PBE+D3(BJ) run on Al2SeS (space group P-6m2), +0.8% biaxial strain in the (0001) plane finished: volume = 23 Å³/atom
PET-OMat-S (machine-learned potential) run on Fe2Co4PbSi (space group R-3m), +0.5% biaxial strain in the (0001) plane finished: volume = 13 Å³/atom
DFT (PBEsol) run on PbHgSeTe (space group R3m) finished: volume = 28 Å³/atom
DFT (PBE) run on In₂GaAlO₆ (indium gallium aluminum oxide) (space group P-6m2) finished: volume = 12 Å³/atom
DFT (PBEsol) run on Ca₃AsPO₈ (space group R3m), +1% [11-20] uniaxial strain finished: volume = 12 Å³/atom
r2SCAN+D3(BJ) run on ScIn₂P₂As (space group P-6m2) finished: volume = 28 Å³/atom
MACE-MPA-0 (machine-learned potential) run on L10 NiFe (space group P4/mmm) finished: volume = 11 Å³/atom; vs experiment: volume = 11.49 Å³/atom (diffraction)
Stillinger-Weber (force field) run on Hg₄ZnTe₅ (mercury zinc telluride) (space group I-4m2), (110) in-plane biaxial strain of +0.75% finished: volume = 33 Å³/atom
DFT (PBEsol) run on MgCd2Zn2Te5 (space group Imm2), -2% biaxial strain in the (001) plane finished: volume = 31 Å³/atom
DFT (PBE) run on HfZr3O8 (space group Amm2), +1.5% biaxial strain in the (001) plane finished: volume = 12 Å³/atom
DFT (PBE) run on PtCoSe₂ (platinum cobalt selenide) (space group R-3m) finished: volume = 18 Å³/atom
PBE+U run on CuCoV₂O₇ (copper cobalt vanadium oxide) (space group C2) finished: volume = 14 Å³/atom
DFT (PBE) run on In₂TeS (space group Ima2) finished: volume = 30 Å³/atom
DFT (LDA) run on GaBN₂ (space group R3m), under 5 GPa finished: volume = 8 Å³/atom
DFT (r2SCAN) run on full-Heusler VFe₂Al finished: volume = 11 Å³/atom
SevenNet-0 (machine-learned potential) run on Pb₂SbVO₆ (space group Pmm2) finished: volume = 13 Å³/atom